Calculated properties

* SnCu2Tl2S4 (Ibam, no. 72), structure relaxed at the r²SCAN level: G0W0 from r2SCAN, plus r2SCAN's shift by spin-orbit coupling calculated least direct gap 1.48 eV
* Ag3AsSe4 (I-42m): GW (G0W0 from HSE06) calculated least direct gap 0.94 eV
* AlCeH6 (R-3, no. 148): r2SCAN meta-GGA calculated least direct gap 0.87 eV
* TiVO3 (R-3): GW (G0W0 from r2SCAN) calculated least direct gap 0.99 eV, calculated band gap with spin-orbit coupling 0.78 eV
* Heusler AlVFe2: GW (G0W0 from HSE06) calculated least direct gap 0.53 eV
* gamma-WAg2O4, structure relaxed at the r²SCAN level: G0W0 from r2SCAN, plus r2SCAN's shift by spin-orbit coupling calculated least direct gap 3.76 eV [observed: band gap 3.21 eV (powder, diffuse reflectance)]
* SnCdAg2S4 (I-42m, no. 121): GW (G0W0 from r2SCAN) calculated least direct gap 1.50 eV, calculated band gap with spin-orbit coupling 1.48 eV, calculated least direct gap with spin-orbit coupling 1.48 eV
* MoNb2Te4Se2 (R3m, no. 160): HSE06 hybrid DFT calculated least direct gap 0.29 eV
* MnLaN2 (C2, no. 5): HSE06 hybrid DFT calculated least direct gap 0.80 eV
* In2CdCu2Se5 (Cm, no. 8): GW (G0W0 from HSE06) calculated least direct gap 0.86 eV
* chalcopyrite CuBS2: GW (G0W0 from r2SCAN) calculated least direct gap 2.88 eV, calculated band gap with spin-orbit coupling 2.87 eV, calculated least direct gap with spin-orbit coupling 2.87 eV [observed: optical gap 3.61 eV (at an unstated temperature, by diffuse reflectance, on a powder)]
* MoSr3NaO6 (C2/c, no. 15): HSE06 hybrid DFT calculated least direct gap 1.62 eV
* FeLaCsS3 (P2_1/m, no. 11): HSE06 hybrid DFT calculated least direct gap 2.37 eV
* CuLaOS (P4/nmm, no. 129), structure relaxed at the r²SCAN level: G0W0 from PBE calculated least direct gap 3.04 eV [observed: band gap 3.14 eV (tetragonal layered CuLaOS-type, powder, optical absorption edge)]
* Sc2Cu2Sr3O5S2 (I4/mmm, no. 139), structure relaxed at the r²SCAN level: G0W0 from r2SCAN, plus r2SCAN's shift by spin-orbit coupling calculated least direct gap 3.31 eV [observed: band gap 3.14 eV (undoped)]
* ReYSr2O6 double perovskite: r2SCAN meta-GGA calculated least direct gap 0.43 eV, calculated band gap with spin-orbit coupling 0.27 eV
* InCeSr2S5 (Cmc2_1, no. 36): HSE06 hybrid DFT calculated least direct gap 2.55 eV
* Rh4InLiO8 (F-43m, no. 216): GW (G0W0 from r2SCAN) calculated least direct gap 1.94 eV, calculated band gap with spin-orbit coupling 1.95 eV, calculated least direct gap with spin-orbit coupling 1.95 eV
* FrPoF6 (R-3m, no. 166): HSE06 hybrid DFT calculated least direct gap 1.71 eV, calculated band gap with spin-orbit coupling 1.58 eV
* elpasolite AgCs2SbCl6, r2SCAN+rVV10 optimized structure: G0W0 from PBE calculated least direct gap 3.76 eV
* chalcostibite CuSbS2: GW (G0W0 from r2SCAN) calculated least direct gap 1.61 eV, calculated band gap with spin-orbit coupling 1.57 eV, calculated least direct gap with spin-orbit coupling 1.58 eV [observed: smallest direct gap 1.41 eV (orthorhombic chalcostibite, powder, UV-VIS-NIR diffuse reflectance), optical gap 1.4 eV (taken as an indirect edge, at an unstated temperature, by diffuse reflectance, on a powder)]
* MnCO5 (P1, no. 1): HSE06 hybrid DFT calculated least direct gap 2.33 eV
* ordered Hf0.5Ti0.5O2 (I-4m2, no. 119): GW (G0W0 from r2SCAN) calculated least direct gap 4.16 eV, calculated band gap with spin-orbit coupling 3.80 eV, calculated least direct gap with spin-orbit coupling 4.15 eV [observed: Hf0.5Ti0.5O2 (orthorhombic, Pbcn): optical gap 3.42 eV (nanostructure, nanocrystalline sputtered film, allowed indirect transition, optical transmission)]
* Pb2VO2(SeO3)2Cl (P21), on the r2SCAN structure: G0W0 from HSE06 calculated least direct gap 3.30 eV
* Bi2RuNiZr2 (I-42d, no. 122): GW (G0W0 from r2SCAN) calculated least direct gap 0.92 eV, calculated band gap with spin-orbit coupling 0.66 eV, calculated least direct gap with spin-orbit coupling 0.90 eV
* sulvanite VCu3S4 (P-43m, no. 215): GW (G0W0 from r2SCAN) calculated least direct gap 2.25 eV, calculated band gap with spin-orbit coupling 1.95 eV, calculated least direct gap with spin-orbit coupling 2.25 eV [observed: band gap 1.3 eV (infrared absorption edge)]
* CeLi8O6 (R-3, no. 148): GW (G0W0 from r2SCAN) calculated least direct gap 5.34 eV, calculated band gap with spin-orbit coupling 5.27 eV, calculated least direct gap with spin-orbit coupling 5.27 eV
* Ba12P5N2 (C2/m, no. 12): r2SCAN+rVV10 calculated least direct gap 0.23 eV
* Sr4V2O4(Se2O5)(SeO3)4 (Fdd2), on the r2SCAN structure: G0W0 from PBE calculated least direct gap 5.08 eV [observed: band gap 2.66 eV (powder, UV-vis diffuse reflectance)]
* I-WCu2S4: GW (G0W0 from r2SCAN) calculated least direct gap 2.90 eV, calculated band gap with spin-orbit coupling 2.51 eV, calculated least direct gap with spin-orbit coupling 2.87 eV [observed: band gap 2.1 eV (powder, diffuse reflectance)]
* 2-MnP4, structure relaxed at the r²SCAN level: G0W0 from PBE calculated least direct gap 0.79 eV [observed: MnP4 (monoclinic 8-layer (8L), C2/c): band gap 0.28 eV (single crystal, thermal gap, twice the resistivity activation energy, resistivity vs temperature)]
* Al2CuAgS4 (I-42m, no. 121): GW (G0W0 from r2SCAN) calculated least direct gap 2.88 eV, calculated band gap with spin-orbit coupling 2.86 eV, calculated least direct gap with spin-orbit coupling 2.86 eV